Experimentally, unstrained CuGaS2 (I-42d) has a volume of 18.72 Å³/atom (diffraction).
Q: What does PBE+D3(BJ) give for CuGaS2 (P4/mmm) (-1.6% uniaxial strain along [001])?
A: The volume is 15.4 Å³ per atom.

Task: estimate the r2SCAN result for monoclinic ordered In0.5Al1.5O3 (Pm).
Answer: volume 10.8 Å³ per atom

Task: estimate the PBE result for Zn7Se2Te5 (R3m) (-1.6% biaxial strain in the (0001) plane).
Answer: volume 27.2 Å³ per atom

In the lab, MgAuSn (F-43m) at ambient pressure shows a volume of 21.95 Å³/atom (diffraction).
Task: estimate the PBE result for half-Heusler MgAuSn (F-43m) (pressure: 1.5 GPa).
Answer: volume 22.5 Å³ per atom

Experimentally, Li2Te (Fm-3m) has a volume of 22.93 Å³/atom (diffraction).
Task: estimate the PBE result for antifluorite Li2Te.
Answer: volume 23.7 Å³ per atom

Task: estimate the PET-OMat-S (machine-learned potential) result for HfMoN2 (P-3m1) (-1.5% biaxial strain in the (0001) plane).
Answer: volume 10.8 Å³ per atom

Q: What does PBE give for rhombohedral ordered Si0.5Ge0.5 (R-3m)?
A: The volume is 22.1 Å³ per atom.

Task: estimate the PET-MAD-S 1.6 (machine-learned potential) result for orthorhombic SrHfBi2Sb2 (Aem2).
Answer: volume 30.1 Å³ per atom

Measurements on unstrained ZrPtSi (Pnma) find a volume of 16.17 Å³/atom (295 K, diffraction).
Task: estimate the LDA result for cubic ZrPtSi (F-43m) (-1.5% (001) biaxial strain).
Answer: volume 18.2 Å³ per atom

Task: estimate the r2SCAN+D3(BJ) result for TaMo3S8 (P-6m2).
Answer: volume 18.3 Å³ per atom

Q: What does PBEsol give for Cs5Cl3Br2 (Immm)?
A: The volume is 43.3 Å³ per atom.

Task: estimate the PBEsol result for rhombohedral Li8WO6 (R-3) (+3% (0001) biaxial strain).
Answer: volume 8.8 Å³ per atom

Task: estimate the CHGNet 0.3.0 (machine-learned potential) result for trigonal Na2CoNiO4 (P-3m1).
Answer: volume 10.6 Å³ per atom

Task: estimate the LDA result for hexagonal WSeTe (P63mc).
Answer: volume 21.7 Å³ per atom

Task: estimate the PBE result for tetragonal TlGaBi2 (P4/mmm) (pressure: 1.5 GPa).
Answer: volume 28.6 Å³ per atom

Experiment gives unstrained AlN (P63mc) a volume of 10.43 Å³/atom (diffraction).
Task: estimate the PBEsol result for wurtzite AlN (P63mc) (under uniaxial strain of -2.4% in the [11-20] direction).
Answer: volume 10.3 Å³ per atom